ordered Ba0.5Ca0.5AgAs0.5P0.5 (space group #12) was studied in optB86b-vdW (remark: doubtful: the gap is so narrow that the bands may be crossed or inverted), where its computed Eg^dir equals 0.034 eV. Rb5AuI4 (space group I4/mmm) (+0.5% biaxial strain in the (001) plane) was studied in HISS, where its computed Eg^dir equals 3.550 eV. Within evGW0@r2SCAN, NbRhSn (space group #216) (+1.5% axial strain along [111] at fixed cross-section) is found to have a computed Eg^dir of 1.533 eV. Pb3Se3SnTe (space group #160) was studied in SCAN+rVV10, where its computed Eg^dir equals 0.421 eV. HfN2Zn (space group #156) (uniaxial strain ε = +3% along [0001]) was studied in rMS-RPBEl, where its computed Eg^dir equals 2.256 eV. InAl4AsSb4 (space group R3m) (-0.75% uniaxial strain along [11-20]) was studied in HSE03, where its computed Eg^dir equals 0.351 eV. argentous fluoride (space group #194) (+1.2% (0001) biaxial strain) was studied in HSE06 (remark: doubtful: it relaxed to a cell whose proportions differ from the given one's by over 8%), where its computed Eg^dir equals 1.979 eV, its strain energy Es equals 0.594 meV atom⁻¹ and its average of the two in-plane principal stresses (tension taken as positive) equals 0.526 GPa. Experimentally, unstrained AgF (Fm-3m) has a smallest direct gap of 4.63 eV (single crystal, direct transition at zone centre). ordered AgAlSTe0.5Se0.5 (space group #1) was studied in LAK, where its computed Eg^dir equals 2.306 eV. Lu2S2Te (space group #164) was studied in PBEsol, where its computed Eg^dir equals 2.022 eV. Within CAM-B3LYP, Ca2Cl2S (space group #164) is found to have a computed Eg^dir of 8.421 eV. ordered In0.8Ga0.2P (space group #82) (-4.5% axial strain along [100] at fixed cross-section) was studied in HSE06, where its computed Eg^dir equals 1.674 eV, its strain energy Es equals 18.75 meV atom⁻¹ and its uniaxial tensile stress (negative in compression) equals -5.548 GPa. When unstrained In0.8Ga0.2P (alloy, F-43m) is measured, the band gap is 1.54 eV (single crystal, 300 K, direct, absorption). As2BGa (space group #115) (at 12 GPa) was studied in LDA, where its computed Eg^dir equals 0.505 eV. AgSe4SiTl (space group #82) was studied in PBEsol, where its computed Eg^dir equals 0.328 eV. Within evGW0@r2SCAN, BeSe2Te3Zn4 (space group #8) (at 1 GPa) is found to have a computed Eg^dir of 2.692 eV. LiNOZr (space group #59) was studied in PBEsol+U, where its computed Eg^dir equals 1.693 eV. Within HSE06, Mg2Se4Ti (space group #227) (at 1.5 GPa) is found to have a computed Eg^dir of 2.335 eV. Within HSE06+D3, BrTeY (space group #59) (-1% (001) biaxial strain) is found to have a computed Eg^dir of 2.069 eV, a strain energy Es of 1.992 meV atom⁻¹ and an average of the two in-plane principal stresses (tension taken as positive) of -0.889 GPa. Within HSE06, AlB5N6 (space group P3m1) (+2.25% biaxial strain in the (0001) plane, other dimensions held) is found to have a computed Eg^dir of 6.743 eV. SrMoO4 (space group Cmcm) was studied in r2SCAN, where its computed Eg^dir equals 4.377 eV. Within r2SCAN, BaCd2O4Tl2 (space group #12) is found to have a computed Eg^dir of 1.520 eV. ordered Sc0.75Al0.25N (space group #221) (+1.5% (001) biaxial strain) was studied in HSE12s, where its computed Eg^dir equals 1.597 eV. Within DD-r2SCANH, wurtzite ZnTe (space group P63mc) (+2.4% biaxial strain in the (10-10) plane) is found to have a computed Eg^dir of 2.233 eV. When ZnTe (P63mc) is measured, the band gap is 2.3 eV (nanostructure, micro-photoluminescence of single nanowires at room temperature). Within LDA, CaO2Zn (space group #115) is found to have a computed Eg^dir of 1.850 eV. BaNbO6ScSr (space group #8) was studied in TASK, where its computed Eg^dir equals 3.939 eV.